Calculations on δ-aluminum oxyhydroxide (space group Pmn2₁, orthorhombic) with B3LYP, Reuss's bound, as under hydrostatic pressure yield a bulk modulus B of 130 GPa. When it is measured, the bulk modulus is 162.9 GPa (single crystal, Brillouin scattering). Calculations on zirconium dodecaboride (space group Fm3̄m, cubic) with rev-vdW-DF2 yield a bulk modulus B of 235 GPa. Experiment gives it a bulk modulus of 234 GPa (from elastic constants measured at low temperature). Calculations on GdPdBi (space group F4̄3m, cubic) with AM05 yield a bulk modulus B of 84 GPa. With vdW-DF2, Reuss's bound, as under hydrostatic pressure, we obtain for magnesite (MgCO3) (space group R-3c) a bulk modulus B of 101 GPa. When it is measured, the bulk modulus is 103 GPa (magnesite, powder, K0' = 4, high-pressure X-ray diffraction). With B3LYP, Reuss's bound, as under hydrostatic pressure, we obtain for alpha-beryllium hydride (space group Ibam, orthorhombic) a bulk modulus B of 20 GPa. Calculations on marshite (copper(I) iodide) with r2SCAN+rVV10 yield a bulk modulus B of 47 GPa. Measurements on CuI (F-43m) find a bulk modulus of 36.6 GPa (powder, high-pressure neutron diffraction). With r2SCAN, Reuss's bound at 300 K, we obtain for fcc iridium a bulk modulus B of 366 GPa. Experimentally, it has a bulk modulus of 355 GPa. Calculations on monoclinic zinc tungstate with r2SCAN0 yield a bulk modulus B of 169 GPa. Measurements on it find a bulk modulus of 145 GPa (wolframite, powder, high-pressure x-ray diffraction). With optB86b-vdW, we obtain for Cd2SiO4 (space group Fddd) a bulk modulus B of 121 GPa. Experimentally, it has a bulk modulus of 119.5 GPa (thenardite structure, high-pressure structure refinement). Calculations on zinc-blende gallium phosphide (space group F4̄3m, cubic) with r2SCAN0 yield a bulk modulus B of 94 GPa. When it is measured, the bulk modulus is 90 GPa (zincblende, 300 K). Calculations on rutile SnO2 (space group P42/mnm) with r2SCAN yield a bulk modulus B of 206 GPa. When SnO2 (P42/mnm) is measured, the bulk modulus is 212.3 GPa (single crystal, 298 K, ultrasonic pulse superposition). Calculations on spinel Sn3N4 (space group Fd-3m) with LAK yield a bulk modulus B of 177 GPa. In experiments on it, the bulk modulus is 158 GPa (powder, high-pressure X-ray diffraction in argon). With rev-vdW-DF2, we obtain for zinc-blende GaAs (space group F-43m) a bulk modulus B of 63 GPa. In the lab, it shows a bulk modulus of 75.4 GPa (298 K, adiabatic). With rev-vdW-DF2, we obtain for lithium gallate (space group Pna2₁, orthorhombic) a bulk modulus B of 90 GPa. With r2SCAN, we obtain for scheelite-type zirconium germanate a bulk modulus B of 228 GPa. When it is measured, the bulk modulus is 238 GPa. With SCAN, we obtain for Zr₂InC MAX phase a bulk modulus B of 129 GPa. When it is measured, the bulk modulus is 127 GPa (211 MAX phase, hexagonal, powder, high-pressure XRD in DAC). With r2SCANh, we obtain for lead fluorobromide (space group P4/nmm, tetragonal) a bulk modulus B of 39 GPa. With BLYP, we obtain for YAB (YAB) (space group R32, rhombohedral) a bulk modulus B of 178 GPa. Calculations on inverse spinel magnesium ferrite (space group Imma, orthorhombic) with rVV10 yield a bulk modulus B of 154 GPa. In the lab, MgFe2O4 (inverse spinel, Fd-3m) shows a bulk modulus of 182 GPa (powder). With vdW-DF-cx, we obtain for K2SO4 (space group Pnma) a bulk modulus B of 30 GPa. Calculations on tetragonal titanium beryllide with PET-MAD, Reuss's bound at 300 K, on a structure that the potential relaxed and DFT didn't yield a bulk modulus B of 107 GPa. Measurements on TiBe12 (I4/mmm) find a bulk modulus of 136 GPa (ceramic, ultrasonic velocity). Calculations on scheelite-type BaWO4 (space group I41/a) with vdW-DF-cx, under hydrostatic pressure yield a bulk modulus B of 62 GPa. In the lab, it shows a bulk modulus of 52 GPa (scheelite, 300 K, powder x-ray diffraction under pressure). Calculations on cubic sodium chlorate with optB88-vdW yield a bulk modulus B of 32 GPa. When it is measured, the bulk modulus is 25.89 GPa (cubic, 298 K, adiabatic, from single-crystal constants, resonance). With AM05, we obtain for A15-type V₃Ge a bulk modulus B of 203 GPa. In the lab, V3Ge (Pm-3n) shows a bulk modulus of 176.7 GPa (A15, 4 K, adiabatic).